Within DFT-r2SCAN, Se incorporated on the S sublattice (site 1 of 2) in Zr6B2CS3 (space group P-1) (1 out of 9) is found to have a lattice constant a of 3.508 Å, a lattice constant b of 7.337 Å, a lattice constant c of 8.140 Å, a mean distance from the doped site to its 6 nearest neighbours of 2.756 Å and a change in volume per atom of 0.795 %. A (001) slab of NbNiAs (space group Pnma) (d_slab = 14.4 Å) was studied in SG4 (remark: doubtful: it includes the strain energy of another functional's geometry), where its surface energy equals 2.1 J/m2. A thin film exposing the (0001) face of Hf2Se (thickness of about 12 Å, with substitution of the outermost Hf by Zr) was studied in DFT-PBEsol, where its density of states within about 0.2 eV of the Fermi level equals 1.205 states/eV per atom. NbVC (space group C2/m) was studied in DFT-HSE06, where its density of states within about 0.4 eV of the Fermi level equals 0.323 states/eV per atom. The neutral Al self-interstitial in AgAl7 (space group P4/mmm) (simulation box of 32 atoms) was studied in DFT-HSE06, where its density of states within about 0.4 eV of the Fermi level equals 0.309 states/eV per atom. Co2Ni3 (space group C2/m) was studied in r2SCAN+rVV10, where its net moment equals 1.2 μB/atom. Within WC, La2Mn3RhP4 (space group P-4m2) is found to have a density of states within about 0.4 eV of the Fermi level of 0.805 states/eV per atom. A (100) slab of B3N2P (space group I-4m2) (d_slab = 8.3 Å) was studied in r2SCAN+D3(BJ)-ATM, where its ionization energy equals 4.6 eV. The (001) surface of MnSi2 (space group I4/mmm) (14.6 Å film) was studied in DFT-r2SCAN, where its net moment equals 0.6 μB/atom. Within SOGGA, Ru incorporated on the Sc sublattice in wolframite-type ScNbO4 (1 out of 4) is found to have a net spin moment of the cell of 0.999 μB and a largest spin moment on one atom of 0.772 μB. A (001) slab of Y2SiSe (space group I41/amd) (d_slab = 8.6 Å) was studied in DFT-PBEsol, where its density of states within about 0.2 eV of the Fermi level equals 0.160 states/eV per atom. Within DFT (LDA), AcLaTl2TeSe3 (space group Pm) (remark: doubtful: it includes the strain energy of another functional's geometry) is found to have an energy of mixing from AcLaTl2Se4 and AcLaTl2Te4 in the P2/m structure of 3.277 meV/atom. Y2ScAg3S6 (space group P31m) was studied in DFT-r2SCAN, where its hole mass (harmonic mean over directions) equals 0.873 m_e, its shear modulus (Hill average) equals 17.97 GPa, its Young's modulus (Hill average) equals 49.54 GPa, its energy of mixing from YAgS2 and ScAgS2 in the P3m1 structure equals 7.112 meV/atom, its Poisson's ratio (Hill average) equals 0.378 and its longitudinal speed of sound in a polycrystal equals 4.493 km/s. A neutral Pt-on-W antisite in WPt6In (space group P4/mmm) (32-atom cell, from the pure elements) was studied in SG4 (remark: doubtful: it includes the strain energy of another functional's geometry), where its defect formation energy equals 0.3 eV. A (110) film of SrTl (about 8 Å thick) was studied in DFT-PBEsol, where its work function equals 3.3 eV. S incorporated on the N sublattice (site 3 of 7) in YSc5InN7 (space group Cm) (1 out of 28) was studied in DFT-r2SCAN, where its lattice constant a equals 10.30 Å, its lattice constant b equals 4.615 Å, its lattice constant c equals 7.296 Å, its mean distance from the doped site to its 6 nearest neighbours equals 2.482 Å and its change in volume per atom equals 1.780 %. A (10-10) slab of KN3 (space group R-3m) (d_slab = 10.7 Å) was studied in LAK, where its ionization energy equals 4.0 eV. Within DFT-r2SCAN, Li substituting for Mg in MgGa2Se2Te2 (space group C2) (1 in 5) (remark: doubtful: the moment doesn't fit the electron count, so bands are partly filled on this k-mesh) is found to have a net spin moment of the cell of 0.747 μB and a largest spin moment on one atom of 0.095 μB. Within r2SCAN+D3(BJ)-ATM, a (100) slab of Ba8Au2P (space group C2/m) (d_slab = 13.2 Å) (remark: doubtful: it includes the strain energy of another functional's geometry) is found to have a surface energy of 0.3 J/m2. Within DFT-r2SCAN, a (11-20) slab of NaIrS2 (space group P-3m1) (d_slab = 5.4 Å) is found to have a work function of 4.5 eV. Cd2ZnS2Se (space group Cm) was studied in GW (G0W0 from r2SCAN), where its theoretical widest gap near the Fermi level equals 1.920 eV and its theoretical gap between filled and empty levels equals 1.920 eV. A (10-11) slab of KRuO3 (space group R-3m) (d_slab = 17.9 Å) was studied in DFT-r2SCAN, where its density of states within about 0.2 eV of the Fermi level equals 0.463 states/eV per atom. Mg2BiPO6 (space group Cmcm) was studied in DFT-PBEsol, where its volume equals 12 Å³/atom. Experimentally, Mg2BiPO6 (Pnma) has a volume of 12.25 Å³/atom (diffraction). A (10-10) slab of AlSnO3 (space group P-31m) (d_slab = 8.6 Å) was studied in r2SCAN+D3(BJ)-ATM, where its electron affinity equals 4.7 eV.